DFT results

formula	symmetry	system	functional	remark	result	measured
NbRhPt3	Cmcm	(001) surface, 7.7 Å film	r2SCAN+SOC	-	density of states within about 0.2 eV of the Fermi level 0.801 states/eV per atom	-
monoclinic titanium trichloride	C2/c, monoclinic	neutral chlorine vacancy (site 3 of 3), calculated in a cell of 32 atoms	r2SCAN+D3(BJ)-ATM	-	net spin moment of the cell 9 μB; largest spin moment on one atom 1.186 μB	-
monoclinic UCrO4	P21/c, monoclinic	(001) surface plane, t_film = 5.3 Å	r2SCAN meta-GGA	doubtful	ionization potential 4.2 eV	-
rhombohedral Na2CdSnCl6	R3, rhombohedral	-	r2SCAN meta-GGA	-	lattice constant a 6.955 Å; lattice constant c 18.79 Å	-
tetragonal Zr4Ni4LiAg	P4/m, tetragonal	-	SevenNet-l3i5 (machine-learned potential)	-	transverse speed of sound in a polycrystal 2.219 km/s; elastic Debye temperature 291.6 K	-
tetragonal ZrTa2Si2	P4/mbm, tetragonal	hafnium-for-zirconium substitution, 1 out of 6	r2SCAN meta-GGA	-	lattice constant a 6.869 Å; lattice constant c 3.485 Å; mean distance from the doped site to its 4 nearest neighbours 2.710 Å; change in volume per atom -0.266 %	-
In3GaTeS3	Pm	-	r2SCAN meta-GGA	-	energy of formation -0.6 eV per atom	-
tetragonal Hf2TaIr	P4/mmm, tetragonal	neutral tantalum-on-iridium antisite defect, 32 atoms per supercell, pure elements as reference	HSE06 hybrid DFT	doubtful: it includes the strain energy of another functional's geometry	defect formation energy 3.1 eV	-
Ga3AlN4	I-42m	-	PBEsol+D3(BJ)	-	calculated widest gap near the Fermi level 2.375 eV; calculated gap between filled and empty levels 2.375 eV	Ga3AlN4 (alloy, P63mc): band gap 3.95 eV (film, 106 nm, 300 K, spectroscopic ellipsometry)
tetragonal TiCrN	P4/nmm, tetragonal	(100) surface plane, t_film = 4.4 Å	MS1	doubtful	net moment 0.5 μB per atom	-
cubic RuPdGa2	Fm-3m, cubic	(110) surface plane, t_film = 8.5 Å	DFT-LDA	-	work function 5.1 eV	-
hexagonal YbCuBi	P63mc, hexagonal	(10-10) surface plane, t_film = 4.0 Å	v2-sregTM	4f levels left out	ionization potential 3.8 eV	-
C15 NbCr2	Fd-3m	V substituting for Nb, 1 in 8	HSE06 hybrid DFT	-	density of states within about 0.4 eV of the Fermi level 0.679 states/eV per atom	-
monoclinic tantalum tetratelluride	C2/c, monoclinic	cobalt-for-tantalum substitution, 1 out of 6	HSE06 hybrid DFT	doubtful: the moment doesn't fit the electron count, so bands are partly filled on this k-mesh	net spin moment of the cell 3 μB; largest spin moment on one atom 2.296 μB	-
orthorhombic Sn2S2TeSe	Pmc21, orthorhombic	-	HSE06+D3(BJ)	doubtful: it includes the strain energy of another functional's geometry	energy of mixing from SnSSe and SnSTe in the Pmc21 structure 13.73 meV/atom	-
orthorhombic La4Pt3Cu	Pmm2, orthorhombic	palladium-for-platinum substitution (site 3 of 3), 1 out of 12	WC	doubtful: it includes the strain energy of another functional's geometry	substitution energy 0.7 eV	-
orthorhombic AuCu2Zn	Pmmm, orthorhombic	(110) surface plane, t_film = 4.4 Å	DFT (PBEsol)	doubtful	work function 4.8 eV	-
monoclinic Cu2InAlS2Se2	C2, monoclinic	(100) surface plane, t_film = 5.5 Å	DFT-LDA	-	calculated smallest direct gap 1.509 eV	-
tetragonal Ag8Al	I4/mmm, tetragonal	(100) surface plane, t_film = 8.5 Å	r2SCAN+D4	-	density of states within about 0.2 eV of the Fermi level 0.305 states/eV per atom	-
tetragonal CaMg2Au2	P4/mmm, tetragonal	neutral magnesium-on-gold antisite defect, 30 atoms per supercell, pure elements as reference	r2SCAN+SOC	doubtful: it includes the strain energy of another functional's geometry	defect formation energy 1.5 eV	-
tetragonal AuGa2Se4	P-42m, tetragonal	iron-for-gallium substitution, 1 out of 8	r2SCAN meta-GGA	-	density of states within about 0.4 eV of the Fermi level 0.367 states/eV per atom	-
tetragonal Rb2HgO2	I4/mmm, tetragonal	-	HISS	doubtful: the k-points may have missed a band edge, or a crossing of bands	calculated widest gap near the Fermi level 4.459 eV; calculated gap between filled and empty levels 4.459 eV	-
orthorhombic CaPdCd	Pnma, orthorhombic	neutral palladium-on-cadmium antisite defect, 24 atoms per supercell, pure elements as reference	DFT-LDA	doubtful: it includes the strain energy of another functional's geometry	defect formation energy 0.4 eV	-
tetragonal ScTiCu4Al2	I41/amd, tetragonal	(110) surface plane, t_film = 6.4 Å	HSE06 hybrid DFT	-	density of states within about 0.2 eV of the Fermi level 0.372 states/eV per atom	-
tetragonal Hf2Ge	I4/mcm, tetragonal	iron-for-germanium substitution, 1 out of 8	HSE06 hybrid DFT	-	substitution energy 4.3 eV	-
rhombohedral In4PSb3	R3m, rhombohedral	-	HSE06 hybrid DFT	-	calculated band gap 0.0 eV	-
ZrSnS2Te2	P3m1	Bi substituting for Sn (next to 6 S), 1 in 8	HSE06+D3(BJ)	-	density of states within about 0.4 eV of the Fermi level 0.185 states/eV per atom	-
cubic NaAg3ZrS4	P-43m, cubic	-	MACE-MPA-0 (machine-learned potential)	-	shear modulus (Hill average) 13.87 GPa; Young's modulus (Hill average) 36.34 GPa; elastic constant C11 56.81 GPa; elastic constant C12 19.48 GPa; elastic constant C44 11.35 GPa; highest zone-centre vibration of the computed cell 345.9 cm⁻¹	-
monoclinic ZrTi3B2	Cm, monoclinic	-	rSCAN	-	density of states within about 0.4 eV of the Fermi level 0.779 states/eV per atom	-
tetragonal Zr4NiGe	I422, tetragonal	arsenic-for-germanium substitution, 1 out of 4	PET-OMat-S (machine-learned potential)	-	substitution energy -0.8 eV	-
tetragonal VPt8	I4/mmm, tetragonal	(110) surface plane, t_film = 11.7 Å	WC	-	work function 5.3 eV	-
YHfB4	P-3m1	-	DFT (PBEsol)	-	density of states within about 0.4 eV of the Fermi level 0.225 states/eV per atom	-